Simulation summary

Formula & Space group & experiment & Theory & Energy of formation [eV/atom] \\
\hline
orthorhombic Ga$_{2}$SrTe$_{2}$Se$_{2}$ & Cccm & - & r2SCAN+rVV10 & -1.02 \\
monoclinic Ta$_{24}$GaY$_{7}$N$_{48}$ & Cm & - & r2SCANh & -1.33 \\
tetragonal tungsten digermanide & I4/mmm & - & r2SCAN & 0.13 \\
trigonal AlSiCN & P3m1 & - & r2SCANh & -0.95 \\
AlB2-type niobium diboride & P6/mmm & formation enthalpy = -0.7566 eV/atom (298 K, calorimetry) & r2SCAN & -0.76 \\
orthorhombic LiScC$_{2}$N$_{4}$ & Pbcn & - & r2SCAN+rVV10 & -0.89 \\
tetragonal CdLiCsTe$_{2}$ & I$\bar{4}$m2 & - & HSE06 & -1.04 \\
rhombohedral AlRh$_{4}$Ge$_{3}$ & R3 & - & r2SCAN & -0.63 \\
C14 Mg$_{2}$Sr & - & formation enthalpy = -21.4 kJ/mol & PBEsol & -0.11 \\
orthorhombic In$_{4}$KCl$_{5}$ & Immm & - & HSE06 & -1.08 \\
triclinic La$_{11}$Au$_{12}$GeBi$_{16}$ & P1 & - & HSEsol & -0.86 \\
monoclinic WNa$_{3}$N$_{3}$ & Cc & formation enthalpy = -358.7 kJ/mol (high-temperature calorimetry) & r2SCAN+rVV10 & -0.62 \\
orthorhombic Pb$_{3}$TlY$_{2}$ & Cmmm & - & r2SCAN & -0.48 \\
cubic AuMoTi$_{2}$ & Fm$\bar{3}$m & - & r2SCAN & -0.29 \\
ScMo2Al4 & I4/mmm & - & r2SCAN & -0.40 \\
Heusler SnMnNi$_{2}$ & - & formation enthalpy = -119 kJ/mol (give or take 0.03, by high-temperature direct reaction calorimetry) & r2SCAN & -0.24 \\